PBEsol gives NbVMo2 [Fm-3m, cubic] a mean atomic volume of 15 Å³/atom. RPA@r2SCAN predicts that Ni2In-type Mg2Si has an E_form of 0.2 eV/atom. In the lab, Mg2Si (Fm-3m) shows a formation enthalpy of -67 kJ/mol. LDA predicts that MoAs [P4/nmm, tetragonal] (lattice fixed to that of MoSi) has a DOS within ~0.2 eV of E_F of 0.454 states/eV per atom and an average Fermi velocity of 5.950 10⁵ m/s. r2SCAN gives LaMnNbO6 [P312, trigonal] a calculated E_g of 2.6 eV. PET-OMat-S (machine-learned potential) gives SrMg6Al2 [P4/mmm] a wavenumber of the lowest-lying optical phonon at the Brillouin zone centre (negative if imaginary) of 96.84 cm^-1. r2SCAN gives ordered Cd0.5Mg0.5S0.5Se0.5 [Pm, monoclinic] a conduction-band effective mass of 0.21 m_0. PBEsol+DMFT predicts that IrCo2Al3 [Cmmm] has a maximum long-time d-shell magnetic moment in the paramagnetic phase of 0.192 Bohr magnetons, a maximum instantaneous local moment of a d shell of 1.334 Bohr magnetons and a ratio of the quasiparticle effective mass to the band mass of 1.408. HISS gives ordered Ta0.5Nb0.5Bi [Pmm2, orthorhombic] (-2% biaxial strain parallel to (010)) a mean atomic volume of 22 Å³/atom. SevenNet-0 (machine-learned potential) predicts that Li2MgH4 [I4/mmm, tetragonal] has an E_form of -0.2 eV/atom. PBEsol predicts that Ca2HfNbSb4 [P2/m] (remark: without LO-TO splitting) has a maximum zone-center phonon frequency (no LO-TO splitting) of 212 cm^-1. PET-OMat-S (machine-learned potential) gives ordered HfTe0.5Se1.5 [Cm, monoclinic] (remark: doubtful: it includes the strain energy of another functional's geometry) an E_form of -1.2 eV/atom. HSE06 predicts that ordered Mg0.5Zn0.5SiSb2 [I-4, tetragonal] has a theoretical density of 4.553 g/cm3, a mean distance to the closest neighbouring atom of 2.621 angstrom, a lattice parameter along the a axis of 6.214 angstrom, a cell length c of 11.95 angstrom and an average nearest-neighbor distance around Sb (CN = 4) of 2.659 angstrom.